In the lab, OsSi2 (Cmce) shows a band gap of 1.4 eV (thermal activation of high-temperature resistivity).
Q: What does LDA give for OsSi2 [Fm-3m, #225]?
A: The calculated VBM–CBM gap is 0.0 eV.

Task: estimate the HSE06 result for WC-type WN (+2.25% shear strain between [0001] and [1-100]).
Answer: calculated VBM–CBM gap 0.0 eV

In the lab, InN (wurtzite, P63mc) shows a band gap of 0.7 eV (298 K, approximate).
Q: What does HSE06 give for InN [R3m, #160]?
A: The calculated VBM–CBM gap is 0.5 eV.

Task: estimate the HSE06 result for Na2Ag2Cl3Br [P4/mmm, #123].
Answer: calculated VBM–CBM gap 2.5 eV

Task: estimate the optPBE-vdW result for Ca2MgNSb [P4/mmm, #123].
Answer: calculated VBM–CBM gap 0.0 eV

Measurements on CaF2 (Fm-3m) find a band gap of 11.8 eV.
Task: estimate the r2SCAN+D4 result for fluorite CaF2.
Answer: calculated VBM–CBM gap 8.1 eV

Q: What does r2SCAN-L give for Ca2RhN2 [I4/mmm, #139]?
A: The calculated VBM–CBM gap is 0.0 eV.

Task: estimate the HSE06 result for YNi3Ag2 [P6/mmm, #191].
Answer: calculated VBM–CBM gap 0.0 eV